* WTeO6 (R-3, rhombohedral), +1% biaxial strain in the (0001) plane: DFT (PBE) unit cell dimension a 5.223 angstrom, lattice parameter c 13.19 angstrom, crystal density 6.515 g/cc, mean nearest-neighbor separation 1.919 angstrom, shortest W–X distance (X in the first shell) 1.918 angstrom, first-shell W bond distance (max.) 1.918 angstrom
* ideal beta-cristobalite SiO2: DFT-LDA unit cell dimension a 7.426 angstrom, crystal density 1.949 g/cc, mean nearest-neighbor separation 1.608 angstrom [expt.: a = 7.18 Å (cristobalite, single crystal, cubic), density 2.2 g/cm³ (β-cristobalite, high-temperature form)]
* ZnY2O4 (R3m, rhombohedral), -1.5% biaxial strain in the (11-20) plane: DFT (PBE) unit cell dimension a 3.631 angstrom, lattice parameter c 26.34 angstrom, crystal density 5.014 g/cc, mean nearest-neighbor separation 2.106 angstrom, shortest Y–X distance (X in the first shell) 2.114 angstrom, first-shell Y bond distance (max.) 2.402 angstrom
* rock-salt HoAs: DFT (PBE) unit cell dimension a 5.830 angstrom, crystal density 8.040 g/cc, mean nearest-neighbor separation 2.915 angstrom [expt.: a = 5.769 Å (NaCl type)]
* HfTa2NbC4 (Cm), -0.75% biaxial strain in the (001) plane: r2SCAN meta-GGA unit cell dimension a 10.50 angstrom, lattice parameter b 3.162 angstrom, lattice parameter c 5.542 angstrom, crystal density 12.49 g/cc, mean nearest-neighbor separation 2.231 angstrom, shortest C–X distance (X in the first shell) 2.217 angstrom
* C15 Ni2Zr, at 3 GPa: DFT (PBEsol) unit cell dimension a 6.834 angstrom, crystal density 8.681 g/cc, mean nearest-neighbor separation 2.555 angstrom, shortest Zr–X distance (X in the first shell) 2.833 angstrom, first-shell Zr bond distance (max.) 2.959 angstrom, relative volume variation -1.700 % [expt.: Ni2Zr (Fd-3m) at ambient pressure: a = 6.925 Å (diffraction)]
* pyrargyrite (Ag3SbS3): DFT-LDA unit cell dimension a 10.44 angstrom, lattice parameter c 9.089 angstrom, crystal density 6.287 g/cc, mean nearest-neighbor separation 2.403 angstrom, shortest Ag–X distance (X in the first shell) 2.385 angstrom, first-shell Ag bond distance (max.) 2.637 angstrom [expt.: a = 11.06, c = 8.73 Å (pyrargyrite), density 5.8506 g/cm³ (pyrargyrite, X-ray density)]
* Au2P3 (C2/m): DFT (PBEsol) unit cell dimension a 5.852 angstrom, lattice parameter b 14.53 angstrom, lattice parameter c 4.678 angstrom, crystal density 8.621 g/cc, mean nearest-neighbor separation 2.262 angstrom, conventional unit-cell parameter β 109.5 deg [expt.: a = 5.863, b = 14.439, c = 4.674 Å (X-ray diffraction, on the paper's own axes)]
* NiPtFe3 (P4mm, tetragonal), +0.8% uniaxial strain along [001]: DFT (PBEsol) unit cell dimension a 2.648 angstrom, lattice parameter c 17.18 angstrom, crystal density 11.62 g/cc, mean nearest-neighbor separation 2.501 angstrom, shortest Pt–X distance (X in the first shell) 2.646 angstrom, first-shell Pt bond distance (max.) 2.666 angstrom
* InAl2Ga3Sb6 (Cm, monoclinic), -1.6% uniaxial strain along [100]: DFT (PBEsol) unit cell dimension a 6.119 angstrom, lattice parameter b 17.09 angstrom, lattice parameter c 6.023 angstrom, crystal density 6.569 g/cc, mean nearest-neighbor separation 2.833 angstrom, shortest In–X distance (X in the first shell) 2.923 angstrom
* Co2Pt5NiSi8 (Cm): DFT (PBEsol) unit cell dimension a 11.74 angstrom, lattice parameter b 6.918 angstrom, lattice parameter c 5.352 angstrom, crystal density 10.52 g/cc, mean nearest-neighbor separation 2.319 angstrom, conventional unit-cell parameter β 90.01 deg
* orthorhombic LuLaO3: DFT-LDA unit cell dimension a 5.897 angstrom, lattice parameter b 8.202 angstrom, lattice parameter c 5.721 angstrom, crystal density 8.686 g/cc, mean nearest-neighbor separation 2.197 angstrom
* ordered Sc0.5In0.125Al0.25Ga0.125N (P2/m, monoclinic), +2% uniaxial strain along [010]: DFT (PBEsol) unit cell dimension a 5.353 angstrom, lattice parameter b 3.147 angstrom, lattice parameter c 10.24 angstrom, crystal density 5.184 g/cc, mean nearest-neighbor separation 2.140 angstrom, shortest N–X distance (X in the first shell) 2.083 angstrom
* Pb4FeLi (I4/mcm, tetragonal): DFT (PBE) unit cell dimension a 6.883 angstrom, lattice parameter c 12.49 angstrom
* In3AsSb2 (I-4m2, tetragonal), +1.5% biaxial strain in the (001) plane: DFT (PBEsol) unit cell dimension a 4.587 angstrom, lattice parameter c 18.74 angstrom, crystal density 5.584 g/cc, mean nearest-neighbor separation 2.756 angstrom, shortest As–X distance (X in the first shell) 2.698 angstrom, first-shell As bond distance (max.) 2.698 angstrom
* GeWO5 (I4mm, tetragonal): DFT (PBEsol) unit cell dimension a 5.056 angstrom, lattice parameter c 8.825 angstrom, crystal density 4.952 g/cc, mean nearest-neighbor separation 1.807 angstrom